DFT results

## monoclinic Si4GeCSn2 [Cm, monoclinic], -0.75% biaxial strain in the (001) plane
TPSS results
density of states within about 0.2 eV of the Fermi level: 0.121 states/eV per atom
energy relative to the unstrained cell: 1.097 meV/atom
mean in-plane stress, positive in tension: -1.103 GPa

## cubic Si7C [P-43m, cubic], -0.8% biaxial strain in the (111) plane
GFN1-xTB (tight binding) results
density of states within about 0.2 eV of the Fermi level: 0.144 states/eV per atom
energy relative to the unstrained cell: 1.705 meV/atom
mean in-plane stress, positive in tension: -1.768 GPa

## WMoN2 [P63/mmc], +3% uniaxial strain along [1-100]
PBE results
density of states within about 0.2 eV of the Fermi level: 0.365 states/eV per atom

## hcp Au [P63/mmc, hexagonal], +0.8% biaxial strain in the (11-20) plane
PBE+D3 results
remark: doubtful
density of states within about 0.2 eV of the Fermi level: 0.307 states/eV per atom
energy relative to the unstrained cell: -0.657 meV/atom

## monoclinic SnSi3C2Ge2 [Cm, monoclinic], -1% biaxial strain in the (010) plane
GFN1-xTB (tight binding) results
density of states within about 0.2 eV of the Fermi level: 0.235 states/eV per atom
energy relative to the unstrained cell: 2.055 meV/atom
mean in-plane stress, positive in tension: -2.385 GPa

## cubic WFeBa2O6 [Fm-3m, cubic]
PBE results
density of states within about 0.2 eV of the Fermi level: 0.227 states/eV per atom
spin polarisation near the Fermi level: -100 %
largest spin moment on one atom: 3.506 μB
experiment: WFeBa2O6 (I4/m): ordered moment = 3.49 μB (for Fe, 10 K, neutron powder diffraction)

## monoclinic PtCoGe2 [P21, monoclinic]
revPBE results
density of states within about 0.2 eV of the Fermi level: 0.465 states/eV per atom

## tetragonal WSe3 [P4/nmm, tetragonal]
r2SCAN results
density of states within about 0.2 eV of the Fermi level: 0.314 states/eV per atom

## hcp Ta
LDA results
density of states within about 0.2 eV of the Fermi level: 1.213 states/eV per atom
mean Fermi velocity: 5.312 10⁵ m/s
energy relative to the bcc structure: 309.1 meV/atom

## orthorhombic NbW3Ta2 [Cmm2, orthorhombic]
optB88-vdW results
density of states within about 0.2 eV of the Fermi level: 0.754 states/eV per atom

## rutile WO2
LAK results
density of states within about 0.2 eV of the Fermi level: 0.258 states/eV per atom

## rhombohedral NbTiCSi [R3m, rhombohedral]
PBE results
density of states within about 0.2 eV of the Fermi level: 0.583 states/eV per atom
mean Fermi velocity: 4.265 10⁵ m/s

## monoclinic ordered NiGe0.25Si0.75 [Pm, monoclinic]
PBEsol results
density of states within about 0.2 eV of the Fermi level: 0.276 states/eV per atom
shear modulus (Hill average): 83.76 GPa
Young's modulus (Hill average): 216.8 GPa

## L12 Co3Ta
LDA results
density of states within about 0.2 eV of the Fermi level: 0.954 states/eV per atom
mean Fermi velocity: 2.671 10⁵ m/s

## trigonal MoTiSeS [P3m1, trigonal], +0.75% uniaxial strain along [11-20]
PBEsol results
density of states within about 0.2 eV of the Fermi level: 0.703 states/eV per atom
mean Fermi velocity: 3.762 10⁵ m/s
energy relative to the unstrained cell: 0.434 meV/atom
uniaxial stress, positive in tension: 1.296 GPa

## monoclinic PtVTe4 [P2/m, monoclinic], +1.2% biaxial strain in the (001) plane
PBEsol results
density of states within about 0.2 eV of the Fermi level: 0.633 states/eV per atom
spin polarisation near the Fermi level: 49.77 %
largest spin moment on one atom: 1.590 μB
energy relative to the unstrained cell: 1.378 meV/atom
mean in-plane stress, positive in tension: 0.597 GPa

## tetragonal ordered Nb0.5Ta0.5C [P4/mmm, tetragonal], on the lattice of ZrTaC2
r2SCAN results
density of states within about 0.2 eV of the Fermi level: 0.350 states/eV per atom
mean Fermi velocity: 8.480 10⁵ m/s
shear modulus (Hill average): 186.7 GPa
Young's modulus (Hill average): 444.9 GPa
elastic constant C11: 478.9 GPa
elastic constant C12: 126.3 GPa

## FeAl [Pm-3m], +1.2% biaxial strain in the (001) plane
PBEsol results
density of states within about 0.2 eV of the Fermi level: 1.083 states/eV per atom
mean Fermi velocity: 3.120 10⁵ m/s
spin polarisation near the Fermi level: -74.59 %
largest spin moment on one atom: 0.746 μB
energy relative to the unstrained cell: 2.802 meV/atom
mean in-plane stress, positive in tension: 3.014 GPa
experiment: unstrained FeAl (Pm-3m): ordered moment = 0 μB (for Fe)

## orthorhombic ordered Sn1.5Ge0.5C [Imm2, orthorhombic]
r2SCAN+rVV10 results
density of states within about 0.2 eV of the Fermi level: 0.071 states/eV per atom

## tetragonal Ni3Pt2Fe3 [P4mm, tetragonal], -3% uniaxial strain along [110]
PBEsol results
density of states within about 0.2 eV of the Fermi level: 0.889 states/eV per atom
spin polarisation near the Fermi level: -39.73 %
largest spin moment on one atom: 2.801 μB
energy relative to the unstrained cell: 11.45 meV/atom
uniaxial stress, positive in tension: -10.27 GPa

## orthorhombic MnCrTe2 [Pmma, orthorhombic], started as Pmc21
PBEsol results
density of states within about 0.2 eV of the Fermi level: 0.659 states/eV per atom
spin polarisation near the Fermi level: -9.10 %
largest spin moment on one atom: 3.532 μB
energy relative to the Pmma structure: 0.000 meV/atom

## tetragonal Ni3Pt2Co3 [P-4m2, tetragonal], +1.6% biaxial strain in the (001) plane
PBE results
density of states within about 0.2 eV of the Fermi level: 1.177 states/eV per atom
spin polarisation near the Fermi level: -66.40 %
largest spin moment on one atom: 1.752 μB

## tetragonal NbFePb2O6 [P4/mmm, tetragonal]
LDA results
density of states within about 0.2 eV of the Fermi level: 0.284 states/eV per atom
spin polarisation near the Fermi level: -44.25 %
largest spin moment on one atom: 3.150 μB
experiment: PbFe0.5Nb0.5O3 (alloy, rhombohedral perovskite, R3): ordered moment = 2.55 μB (polycrystal, for Fe, 4.2 K, neutron diffraction)

## rhombohedral MoVN2 [R-3m, rhombohedral], on the lattice of ZrMoN2
optB88-vdW results
density of states within about 0.2 eV of the Fermi level: 1.000 states/eV per atom
mean Fermi velocity: 2.501 10⁵ m/s
spin polarisation near the Fermi level: 43.97 %
largest spin moment on one atom: 1.649 μB